Calculated properties

formula, space group, system, method, remark, result, measured
HfSTe, "R-3m, no. 166", -, r²SCAN+rVV10, doubtful: it includes the strain energy of another functional's geometry, formation energy -1.41 eV atom⁻¹, -
EuCu2Al3, P6/mmm, -, HSE06, doubtful: it includes the strain energy of another functional's geometry, formation energy -0.34 eV atom⁻¹, -
NbW2Al6, "C222, no. 21", -, r²SCAN, -, reflectivity at 589 nm 50.64 %; n(589 nm) 2.444; k at 589 nm 2.818; n(193 nm) 2.185; k at 193 nm 3.175, -
Co2PdFe9, "P4/mmm, no. 123", -, SCAN+rVV10, doubtful: it includes the strain energy of another functional's geometry, formation energy -0.12 eV atom⁻¹, -
Ca2ScBiO6, "Fm-3m, no. 225", lattice parameters set to Sr2ScBiO6 values, HSEsol, -, calculated band gap E_g 4.01 eV, -
ScCuO3, "Pbcm, no. 57", lattice parameters set to YCuO3 values, r²SCAN, -, E_onset (α = 10 μm⁻¹) 1.588 eV; reflectivity at 589 nm 37.71 %; n(589 nm) 2.928; k at 589 nm 1.837; n(193 nm) 2.167; k at 193 nm 1.545, -
Na2VS2F, "C2/m, no. 12", -, PBEsol+DMFT, -, largest persistent d-electron local moment in the paramagnet 1.692 Bohr magnetons; instantaneous d-shell moment (maximum over sites) 2.289 Bohr magnetons; effective mass enhancement 3.198, -
Ag3HfF7, "Cm, no. 8", -, PBEsol, doubtful, orientationally averaged effective hole mass (harmonic average) 5.788 m_e, -
Heusler Co2FeGe, "Fm-3m, no. 225", -, r²SCAN, -, total magnetic moment per atom 1.50 μB per atom, net moment = 1.44 μB/atom
Sc4NiPd2Zn, "R-3m, no. 166", -, HISS+SOC, -, electronic DOS in a window of about ±0.2 eV centered on the Fermi energy 0.493 states/eV per atom, -
platinum (Pt), "Fm-3m, no. 225", -, LDA, -, electronic DOS in a window of about ±0.2 eV centered on the Fermi energy 1.845 states/eV per atom; Fermi velocity averaged over the Fermi surface 4.204 10⁵ m/s, -
NaBrF, I4/mmm, on the lattice of NaClF, WC, -, orientationally averaged effective hole mass (harmonic average) 0.963 m_e, -
La6MoO12, "R-3, no. 148", -, r²SCAN, doubtful, orientationally averaged effective hole mass (harmonic average) 2.806 m_e, -
Mn5Fe, "Cmmm, no. 65", -, LDA, -, total magnetic moment per atom 3.27 μB per atom, -
Ba2Fe2O5, P4/mmm, spins parallel, HSE06, -, maximum local spin moment 3.857 Bohr magnetons, "BaFeO2.5 (monoclinic vacancy-ordered perovskite, P21/c): ordered moment = 4.2 μB (for Fe, 300 K, neutron powder diffraction)"
MgZrRuRh, "P4/nmm, no. 129", -, r²SCAN, doubtful, energy difference ΔE with respect to the F-43m ordered configuration 8.208 meV atom⁻¹, -
layered double perovskite Cs4CdBi2Cl12, -, -, rSCAN, -, electron band mass 0.58 m_e, -
Ba2Pd3O5, "Cmmm, no. 65", at p = 20 GPa, HSE06, doubtful, calculated band gap E_g 0.62 eV, -
Zr3NiGe2Si2, Pmm2, on the lattice of Ti3NiGe2Si2, PBEsol, -, electronic DOS in a window of about ±0.2 eV centered on the Fermi energy 0.387 states/eV per atom, -
K3AsP2, C2/c, -, vdW-DF, -, atomic volume 34.6 Å3/atom, -
NbVBr6, "Fm-3m, no. 225", at p = 2 GPa, TM, -, total magnetic moment per atom 0.25 μB per atom, -
C6N6O3, "P21, no. 4", at p = 2 GPa, r²SCAN+D3(BJ), doubtful, orientationally averaged effective hole mass (harmonic average) 3.598 m_e, -
hexagonal Ni3In, -, uniaxial [0001] strain of -0.8%, r²SCAN, -, total magnetic moment per atom 0.21 μB per atom, -
ScGaB2O6, R-3, -, HSE06, -, electron band mass 1.60 m_e, -